{"formula": "thallium lead triiodide (TlPbI3)", "sg": "R-3", "xc": "DFT-PBEsol", "volume [Å³/atom]": 44.8, "measured": "TlPbI3 (Cmcm): volume 40.81 Å³/atom (diffraction)"}